DFT results

r2SCAN run on rhombohedral Ba2Si6Sr in R-3 finished: mean atomic volume = 25 Å³ per atom
SOGGA run on tetragonal H4La2S2Sr in I4/mmm finished: mean atomic volume = 17 Å³ per atom
PET-OMat-S (machine-learned potential) run on rhombohedral Mo4Ti in R-3m finished: mean atomic volume = 16 Å³ per atom
r2SCAN run on orthorhombic N2NbV in Pmm2, 1 + 1 superlattice finished: mean atomic volume = 10 Å³ per atom
LDA run on hexagonal FePV in P6_3/mmc finished: mean atomic volume = 11 Å³ per atom
r2SCAN run on hexagonal Fe3GaSi2 in P6/mmm, +0.8% biaxial strain in the (0001) plane finished: mean atomic volume = 14 Å³ per atom
HSE06 run on monoclinic CdInKMgS2Se2 in C2 finished: mean atomic volume = 29 Å³ per atom
HISS run on In4Al2As3Sb3 in P3m1 finished: mean atomic volume = 29 Å³ per atom
PBEsol run on orthorhombic CoPtRuW in Pmmm finished: mean atomic volume = 13 Å³ per atom
HSE06 run on monoclinic HfO4Zn2 in C2/m finished: mean atomic volume = 13 Å³ per atom
PBEsol run on monoclinic P2SiTi in Pm finished: mean atomic volume = 15 Å³ per atom
vdW-DF3-opt1 run on orthorhombic C2N2 in Pbca, at 4 GPa finished: mean atomic volume = 12 Å³ per atom
HSE06 run on tetragonal AuCuIn2Te4 in I-4 finished: mean atomic volume = 32 Å³ per atom
PET-OMat-S (machine-learned potential) run on orthorhombic InPd5 in Cmmm finished: mean atomic volume = 16 Å³ per atom
PBEsol run on AgMnO2 in C2/m (remark: not the ground state) finished: mean atomic volume = 12 Å³ per atom
MS1 run on Ru2CuNi in P4mm finished: mean atomic volume = 12 Å³ per atom
optPBE-vdW run on trigonal Sc2Si in P-3m1 finished: mean atomic volume = 25 Å³ per atom
HSE06 run on rhombohedral Cl6In2LaNa in R3 finished: mean atomic volume = 33 Å³ per atom
HSE06 run on KZn2BO3Cl2 in R32 finished: mean atomic volume = 21 Å³ per atom
r²SCAN+SOC run on Ba4ZnCd in Cmmm finished: mean atomic volume = 46 Å³ per atom
AM05 run on tetragonal CoHf5 in P4/mmm finished: mean atomic volume = 19 Å³ per atom
GFN1-xTB (tight binding) run on WNbZrSnS8 in P-1 finished: mean atomic volume = 20 Å³ per atom
MACE-MPA-0+D3(BJ) (machine-learned potential) run on AlSeCl in P-1 finished: mean atomic volume = 26 Å³ per atom
HSE06 run on anatase O2Ti, +0.8% uniaxial strain along [001] finished: mean atomic volume = 11 Å³ per atom; vs experimental value: unstrained O2Ti (I41/amd): volume 12.01 Å³/atom (diffraction)